Computed values

formula  symmetry  system  theory  remark  result  experiment
As4Te3  R-3m  -  SevenNet-l3i5 (machine-learned potential)  -  cell volume per atom 27.8 Å³ per atom  -
Ba2CaCu2Tl2O8  I4/mmm  at 8 GPa  r2SCAN+rVV10  -  mean density of states in a window of roughly ±0.4 eV centred on EF 0.144 states/eV per atom  -
GaGeLiSe4  I-4, no. 82  -  GAM  -  formation energy -0.56 eV per atom  -
Li2S4Te  I-42m, no. 121  -  DFT-LDA  -  calculated band-gap energy 1.20 eV  -
CuMn2Se4  Fd-3m  spins parallel  r2SCAN meta-GGA  -  net spin moment 1.00 μB/atom  -
W3Cr3C2N4  P3m1  -  r2SCAN meta-GGA  -  net spin moment 0.64 μB/atom  -
calcium titanium sulfide  Pm-3m, no. 221  -  r2SCAN+rVV10  -  cell volume per atom 20.9 Å³ per atom  -
hexagonal tungsten monocarbide  P-6m2, no. 187  -  DFT-LDA  -  cell volume per atom 10.1 Å³ per atom  volume = 10.38 Å³/atom (diffraction)
C6Ti2V3W  C2/m, no. 12  -  DFT (PBEsol)  -  formation energy -0.60 eV per atom  -
FeNi14Pt  Amm2, no. 38  -2.25% (100) biaxial strain  HSE06 hybrid DFT  -  mean density of states in a window of roughly ±0.4 eV centred on EF 0.266 states/eV per atom; spin polarization near EF -18.07 %; largest atomic spin magnetic moment 3.315 μ_B  -
Zn2SnGeP4  P1  -  HSE06 hybrid DFT  -  formation energy -0.25 eV per atom  -
As3In7P3Sb  Imm2, no. 44  [100]–[001] shear strain: +2.25%  r2SCAN meta-GGA  -  calculated band-gap energy 0.18 eV  -
Al3Ni2Ru3Ti2  P4mm, no. 99  -  HSE06 hybrid DFT  -  mean density of states in a window of roughly ±0.2 eV centred on EF 0.172 states/eV per atom  -
CuAgAl2S3Te  Cm  -  MS2  -  electron band mass 0.23 m_0  -
AuNiPd6  P4/mmm, no. 123  ISPIN = 1  DFT (PBEsol)  -  mean density of states in a window of roughly ±0.4 eV centred on EF 1.762 states/eV per atom; relative energy E_rel (FM-initialized state taken as zero) 79.11 meV per Ni atom  -
Ti4PbSiN2  P-6m2  -  r2SCAN meta-GGA  -  mean density of states in a window of roughly ±0.2 eV centred on EF 0.647 states/eV per atom; G_VRH 80.67 GPa; Hill Young's modulus EH 206.8 GPa; C11 245.8 GPa; C12 103.9 GPa; C13 112.3 GPa  -
MnNi2Pt  P4/mmm, no. 123  -  optB88-vdW  -  net spin moment 1.13 μB/atom  -
stannic sulfide  Fd-3m, no. 227  [001]–[110] shear strain: +1.2%  DFT (PBEsol)  doubtful  directionally averaged hole effective mass (harmonic mean) 0.787 m_0  -
C10H16N2O3Se4  C2/c, no. 15  -  rVV10  -  electron band mass 4.72 m_0  -
AuBr4LiRb  Pmmm, no. 47  -  r2SCAN meta-GGA  -  formation energy -1.17 eV per atom  -
Al7As3Sb4  R3, no. 146  -  HSE06 hybrid DFT  -  calculated band-gap energy 1.85 eV  -
NbReS8Zr2  Imm2, no. 44  +1.5% uniaxial deformation along [001]  r2SCAN+D3(BJ)  -  mean density of states in a window of roughly ±0.4 eV centred on EF 0.274 states/eV per atom; strain energy per atom 1.913 meV/atom; tension-positive uniaxial stress 2.094 GPa  -
B2 ruthenium monoaluminide  -  -  HISS+SOC  -  calculated band-gap energy 0.00 eV  band gap = 0 eV (metallic, no gap)
Ga2Se2Te  P1, no. 1  +2.4% (001) biaxial strain  HSEsol  -  calculated min. direct gap 1.859 eV  -